Simulation summary

With HSE06@PBE, we obtain for monoclinic Ge2SeTe (#11) (strained +2.4% in shear between [010] and [100]) a computed E_gap of 0.50 eV.
Calculations on 1T-hafnium(IV) selenide (-0.5% strain applied along the [11-20] axis) with DFT (LDA) yield a computed E_gap of 0.00 eV. In experiments on unstrained HfSe2 (P-3m1), the band gap is 1.31 eV (20 K, transmittance and thermoreflectance).
Calculations on WSe2 (P63/mmc) (on the lattice of WS2) with GW (G0W0@PBE) yield a computed E_gap of 0.99 eV. In experiments on unstrained WSe2 (2H, P63/mmc), the band gap is 1.2 eV (bulk, indirect).
Calculations on rhombohedral Zr5C2As3 (#166) with DFT-PBE yield a computed E_gap of 0.00 eV.
With r2SCAN+rVV10, we obtain for Co4GeSi3 (P21) a computed E_gap of 0.00 eV.
With PW91, we obtain for trigonal Pb6S3SeTe2 (#156) a computed E_gap of 0.81 eV.
With AM05, we obtain for rhombohedral ZnCdGaIn3O8 (#160) a computed E_gap of 1.27 eV.
Calculations on trigonal Ba2ZrVS6 (#164) (lattice fixed to that of Sr2ZrVS6) with optB86b-vdW yield a computed E_gap of 0.00 eV.
With DFT-PBEsol, we obtain for MnSe (R-3m) (+2% biaxial strain in the (11-20) plane) a computed E_gap of 0.23 eV. Measurements on unstrained MnSe (NaCl type, Fm-3m) find a band gap of 2.5 eV.
With PBE0@PBE, we obtain for trigonal MgCdTe2 (#156) (-3% strain applied along the [11-20] axis) a computed E_gap of 2.83 eV.
Calculations on MgGe2SiO5 (P3m1) with HSEsol (remark: doubtful: the step to a band edge, which was taken from another method's bands, may not hold here) yield a computed E_gap of 0.99 eV.
Calculations on trigonal BaCd2P2 (#164) with DFT-PBEsol yield a computed E_gap of 0.77 eV. Experiment gives it a band gap of 1.46 eV (powder, photoluminescence).
Calculations on rock-salt barium sulphide (+2% strain applied along the [110] axis) with GW (G0W0@LDA) yield a computed E_gap of 3.47 eV. In experiments on unstrained BaS (NaCl type, Fm-3m), the band gap is 3.81 eV (single crystal, 2 K, indirect, X conduction band to Gamma valence band).
Calculations on rhombohedral Ba2OS (#166) ((0001) in-plane biaxial strain of +2%, no out-of-plane cell relaxation) with HSE06@PBE yield a computed E_gap of 3.16 eV.
Calculations on tetragonal CuFeOSe (#129) (lattice fixed to that of CuFeOS) with SCAN yield a computed E_gap of 0.00 eV.
Calculations on HfZr2Ti2N5 (Immm) with DFT-PBE yield a computed E_gap of 0.00 eV.